Simulation summary

With PBE, we obtain for NiAgCu2 (P4mm) a calculated band gap E_g of 0.00 eV.
Calculations on HfPtS2Se2 (P3m1) (+2% uniaxial strain along [1-100], other dimensions held) with PBE yield a calculated band gap E_g of 0.53 eV.
Calculations on ZrSi3O8 (Fmm2) (+3% biaxial strain in the (100) plane) with r2SCAN yield a calculated band gap E_g of 4.97 eV.
Calculations on Ta2Nb2VMoN6 (P-6) with TPSS yield a calculated band gap E_g of 0.00 eV.
With GW (G0W0 from PBE), we obtain for B1 MgO (+2.4% biaxial strain in the (111) plane) a calculated band gap E_g of 6.26 eV. In experiments on unstrained MgO (magnesia, Fm-3m), the band gap is 7.8 eV.
With PBE, we obtain for SrI2 (Fm-3m) (+3% biaxial strain in the (001) plane) a calculated band gap E_g of 3.05 eV.
With LDA, we obtain for SrBaHf2O6 (P4/mmm) (-1.5% uniaxial strain along [110]) a calculated band gap E_g of 3.48 eV.
With revTPSS, we obtain for YBi2O4Cl (P4/mmm) (+2.25% uniaxial strain along [001]) a calculated band gap E_g of 1.49 eV. In experiments on YBi2O4Cl (P4/mmm), the optical gap is 2.5 eV (from a Tauc plot that assumes an indirect gap, at an unstated temperature, by diffuse reflectance, on a powder).
With PBEsol, we obtain for W3Mo2Si10 (Fmmm) (+1.2% shear strain between [100] and [001]) a calculated band gap E_g of 0.00 eV.
With TPSS, we obtain for SnGePb6 (P-42m) (-0.75% biaxial strain in the (001) plane) a calculated band gap E_g of 0.00 eV.
Calculations on CdI2-type HfSe2 (+3% biaxial strain in the (0001) plane) with GW (G0W0 from PBEsol) yield a calculated band gap E_g of 1.02 eV. Experimentally, unstrained HfSe2 (CdI2 type, P-3m1) has a band gap of 1.13 eV (indirect, optical absorption).
Calculations on In4O4SeS (P-6m2) (+1% biaxial strain in the (0001) plane, other dimensions held) with r2SCAN yield a calculated band gap E_g of 0.00 eV.